Task: estimate the revPBE+D3(BJ) result for Te substituting for As in Ga2AlP2As (P3m1) (1 in 4) (remark: doubtful: it includes the strain energy of another functional's geometry).
Answer: ΔE_sub 1.3 eV

Task: estimate the DFT-PBEsol result for La2N4O3Si3(100) surface (P-421m) (7.8 Å slab).
Answer: surface energy 2.2 J m-2

Q: What does DFT-PBE give for the (10-10) surface plane of cadmoselite (cadmium(II) selenide) (7.6 Å slab)?
A: The surface energy is 0.2 J m-2.

Task: estimate the PBE+D3(BJ) result for Ga2In4Se5Te (Cm).
Answer: average volume per atom 28 Å³ per atom

Task: estimate the vdW-DF-cx result for a (10-10) film of FeSi (about 7 Å thick, with Pb for the outermost Si).
Answer: work function φ 4.4 eV

Task: estimate the HSE06@PBE result for PbSb2O6-type strontium metaantimonate(10-11) surface (P-31m) (7.0 Å slab).
Answer: E_vac − E_VBM 8.0 eV

Task: estimate the PBE+U result for BeS4Zn3 (P-43m).
Answer: average volume per atom 19 Å³ per atom

Task: estimate the PET-OMat-S (machine-learned potential) result for the (110) surface of zinc-blende AlAs (F-43m) (14.2 Å film).
Answer: surface energy 0.7 J m-2

Task: estimate the LAK result for AlGaIn2O6 (R3).
Answer: average electron effective mass 0.27 m_0

Q: What does DFT-PBE give for aluminum replacing tin (next to 1 C) in CGeSn2 (Cm) (site fraction 1/18)?
A: The length of lattice vector a is 13.05 Å, the b-axis lattice constant is 3.892 Å, the cell parameter along the c axis is 11.47 Å, the mean separation between the doped site and its nearest neighbour (NN) is 2.005 Å and the relative change in volume per atom is -1.760 %.

Q: What does PW91 give for a neutral silver vacancy in AgH (silver monohydride) (P3m1) (H-rich environment, 36 atoms per supercell) (remark: doubtful: it includes the strain energy of another functional's geometry)?
A: The formation enthalpy is 0.7 eV.

Q: What does DFT-PBE give for AlAsB2Sb2(11-20) surface (P3m1) (5.7 Å slab)?
A: The work function φ is 5.0 eV.

Task: estimate the DFT (LDA) result for a freestanding sheet of Al2Br8InTl (P-1) (1-layer-thick film).
Answer: average electron effective mass 0.58 m_0

Q: What does DFT-PBE give for Cl6HfKRb (F-43m)?
A: The θD from the mean sound velocity is 140.2 K.

Q: What does DFT-PBEsol give for a neutral germanium vacancy (next to 3 Fe and 6 Sc) in FeGeSc (P31m) (relative to the pure elements, supercell of 27 atoms) (remark: doubtful: it includes the strain energy of another functional's geometry)?
A: The formation enthalpy is 3.4 eV.

Measurements on In0.5Ga0.5N (alloy, wurtzite, P63mc) find a band gap of 1.75 eV (film, 295 K, optical absorption).
Task: estimate the DFT-HSE06 result for GaInN2 (R-3m).
Answer: calculated lowest direct band-gap energy E_dir 1.869 eV

Q: What does DFT (LDA) give for CoRh(11-20) surface (P-6m2) (6.5 Å slab)?
A: The DOS within ~0.2 eV of EF is 1.706 states/eV per atom, the spin polarization near the Fermi level is -27.14 % and the largest atomic spin magnetic moment is 1.901 μB.

Q: What does PBE+D3(BJ) give for a freestanding sheet of SnTe4Zr (P2/m) (2 layers thick)?
A: The average distance from each atom to its closest neighbor is 2.896 Å, the thickness d from the bottommost to the topmost atom is 10.18 Å and the average interlayer distance d is 6.582 Å.

Q: What does DFT (LDA) give for the (010) surface of Ge3SSeTe (Cm) (8.0 Å film)?
A: The calculated lowest direct band-gap energy E_dir is 1.138 eV.

Q: What does DFT-PBEsol give for BrCl3Li4(11-20) surface (R-3m) (5.6 Å slab)?
A: The E_vac − E_CBM is 1.5 eV.

Task: estimate the CHGNet 0.3.0 (machine-learned potential) result for HT-lithium cobaltate(11-20) surface (8.5 Å slab).
Answer: surface energy 0.8 J m-2

Q: What does DFT-PBEsol give for AsNbPTa (Imm2)?
A: The average volume per atom is 16 Å³ per atom.

Q: What does DFT-PBEsol give for tin replacing bismuth in AlBiFe2O6 (R3) (site fraction 1/4)?
A: The length of lattice vector a is 5.178 Å, the cell parameter along the c axis is 13.80 Å, the ⟨d⟩ from the doped site to its 6 NNs is 2.128 Å and the relative change in volume per atom is -1.184 %.

Q: What does LAK give for BaO6RuSrZr (F-43m)?
A: The DOS within ~0.4 eV of EF is 0.231 states/eV per atom, the spin polarization near the Fermi level is -99.85 % and the largest atomic spin magnetic moment is 1.502 μB.

In experiments on GaP0.5As0.5 (alloy, F-43m), the band gap is 2.05 eV.
Q: What does DFT (LDA) give for AsGa2P (Pm)?
A: The calculated largest energy gap near the Fermi level is 1.028 eV and the calculated E_LUMO − E_HOMO is 1.028 eV.

Task: estimate the DFT-PBEsol result for cobalt replacing ruthenium in LaP2Ru2 (I4/mmm) (site fraction 1/10).
Answer: ΔE_sub 0.3 eV

Task: estimate the DFT (LDA) result for a freestanding sheet of In2SSe (Pm) (2 layers thick).
Answer: calculated lowest direct band-gap energy E_dir 1.133 eV

Q: What does DFT-PBE give for a neutral titanium vacancy in corundum-type dititanium trioxide (R-3c) (40-atom supercell)?
A: The mean outward relaxation of the nearest neighbours around the defect is 0.130 Å and the largest displacement magnitude among host-lattice atoms is 0.175 Å.

Task: estimate the DFT-PBE result for the (11-20) surface of NiSnAs2 (R3m) (8.0 Å film).
Answer: DOS within ~0.2 eV of EF 0.556 states/eV per atom

Task: estimate the PBEsol+SOC result for a freestanding sheet of MoTaTe4.
Answer: work function φ 4.9 eV

Task: estimate the rev-vdW-DF2 result for neutral antimony on the germanium site in BiGeS4Sb (R3m) (28-atom supercell).
Answer: calculated largest energy gap near the Fermi level 0.222 eV and calculated E_LUMO − E_HOMO 0.000 eV

Q: What does DFT-PBE give for Co2NiSi6(11-20) surface (P-3m1) (7.6 Å slab)?
A: The work function φ is 5.0 eV.